formula  symmetry  system  functional  remark  result  experiment
In4PAs3  I-42m  -  LDA  -  incompressibility 63 GPa  -
monoclinic Sc₂BiSbSe₄Te₂  Cm, monoclinic  -  r2SCAN+D3(BJ)  -  mean Sc-site bond distance (CN = 6) 2.749 Å  -
hexagonal LaAuZn  P-6m2, hexagonal  -  HSE  -  average volume per atom 23.4 Å^3/atom  -
cubic CaPdF₆  Fm-3m, cubic  -  r²SCAN  -  formation energy per atom -2.50 eV/atom  -
trigonal InGa₃Te₃S  P3m1, trigonal  -1% biaxial strain in the (0001) plane  r2SCAN+D3(BJ)  -  ε_zz (z normal to the (0001) plane) 0.582 %  -
orthorhombic Zr₂TaNbGe₂  Immm, orthorhombic  +3% biaxial strain in the (001) plane  LDA  -  average volume per atom 18.6 Å^3/atom  -
orthorhombic Sr₄SiGeO₈  F222, orthorhombic  -  r2SCAN+D3(BJ)-ATM  -  average volume per atom 15.4 Å^3/atom  -
VGeAs  I4mm  -  optB88-vdW  -  average volume per atom 15.6 Å^3/atom  -
tetragonal Cu₂ScAlSe₄  I-42m, tetragonal  -  HSE  -  conduction-band effective mass 0.92 m_0  -
hexagonal Mg₃AgAl₃Ge₂  P-62m, hexagonal  -  LDA  -  density of states within about 0.2 eV of the Fermi energy 0.313 states/eV per atom  -
tetragonal NaCuC₂  P4/mmm, tetragonal  -  RPA@r2SCAN  -  formation energy per atom 0.22 eV/atom  -
orthorhombic Ga₂In₃As₃Sb₂  Imm2, orthorhombic  -  GGA-PBEsol  -  θ_D from the mean sound velocity 236.1 K  -
hexagonal PdCu₆Ge  P-6m2, hexagonal  -  HSE  doubtful: it includes the strain energy of another functional's geometry  formation energy per atom -0.09 eV/atom  -
monoclinic Ti₁₀CdIn  C2/m, monoclinic  -  OFR2  -  density of states within about 0.4 eV of the Fermi energy 1.278 states/eV per atom; mixing energy relative to Ti₅In and Ti₅Cd in the Cmmm structure -2.727 meV per atom  -
monoclinic TaTiGeSi₃  C2, monoclinic  -  r²SCAN  -  formation energy per atom -0.43 eV/atom  -
RbRhTe2  R-3m  -  TM  -  computed bandgap energy 0.62 eV  -
monoclinic In₂GaAlAs₄  Cm, monoclinic  -  HSE  -  unit-cell parameter a 13.79 Å; lattice parameter b 4.161 Å; unit cell dimension c 7.228 Å; ρ_calc 5.087 g/cc; mean nearest-neighbor separation 2.504 Å; lattice parameter β (conventional cell) 99.88 °  -
orthorhombic Nb₂Pd  Fmmm, orthorhombic  -  LDA  -  density of states within about 0.2 eV of the Fermi energy 0.685 states/eV per atom; average band velocity magnitude at E_F 5.221 10⁵ m/s  -
1T-HfSe₂  -  -  SCAN+rVV10  -  average volume per atom 25.0 Å^3/atom  -
TaNbP2  Pmm2  +1.5% biaxial strain in the (010) plane, other dimensions held  GGA-PBEsol  -  density of states within about 0.2 eV of the Fermi energy 0.114 states/eV per atom; strain energy per atom 9.730 meV per atom; average in-plane stress (tensile positive) 6.535 GPa  -
Mg4NbS4O  Cm  -  GGA-PBEsol  doubtful: the cell and its end members may not have kept one structure  mixing energy relative to Mg₄NbO₅ and Mg₄NbS₅ in the I4/m structure 79.01 meV per atom  -
cubic NbRhCu₄  F-43m, cubic  -  GGA-PBEsol  -  minimum optical phonon frequency ω_min at the Γ point (imaginary modes negative) 98.14 cm-1; electron-phonon coupling constant λ 0.138; mean free path of electrons at 300 K 14.39 nm  -
Ba2HfS2Se2  I4/mmm  -1.2% biaxial strain in the (001) plane  HSE  -  computed bandgap energy 1.39 eV  -
rhombohedral ScIn₃Se₆  R3, rhombohedral  -  GGA-PBEsol  doubtful: two programs disagree under PBEsol  conduction-band effective mass 0.08 m_0  -
tetragonal Ba₂PdAgC  P4/mmm, tetragonal  -  optB88-vdW  -  computed bandgap energy 0.00 eV  -
Cs2KNa3F6  C2  -  GGA-PBEsol  -  VRH shear modulus G 13.62 GPa; Hill-averaged Young's modulus 35.66 GPa; Voigt-Reuss-Hill Poisson ratio ν_VRH 0.309; longitudinal sound speed in the polycrystalline material 3.681 km/s; polycrystalline transverse sound velocity 1.935 km/s  -
rhombohedral InGa₄PAs₄  R3m, rhombohedral  -  HSE  -  average volume per atom 23.5 Å^3/atom  -
trigonal K₃NaMoWO₈  P3m1, trigonal  +1% uniaxial strain along [11-20]  SCAN0  doubtful: the cells may differ in a second way, such as a distortion that only some of them made, so their differences needn't come from the stated change  computed min. direct gap 7.391 eV  -
SnO2  C2/m  -  r2SCAN+SOC  -  average volume per atom 14.0 Å^3/atom  SnO2 (P42/mnm): volume = 11.92 Å³/atom (diffraction)
BiSbSeTe2  P2/m  +1.5% uniaxial strain along [010]  rVV10  without LO-TO splitting  maximum zone-center phonon frequency (no LO-TO splitting) 155 cm-1  -
tetragonal MoNi₂Al  P4/mmm, tetragonal  +3% shear strain between [110] and [001]  r²SCAN  -  mean nearest-neighbor separation 2.469 Å; shortest center-to-vertex distance in the Ni coordination polyhedron 2.421 Å; maximum first-shell bond length around nickel 2.696 Å  -
monoclinic LaInSe₃  P2₁/m, monoclinic  on the lattice of YInSe3  GGA-PBEsol  without LO-TO splitting  maximum zone-center phonon frequency (no LO-TO splitting) 251 cm-1  -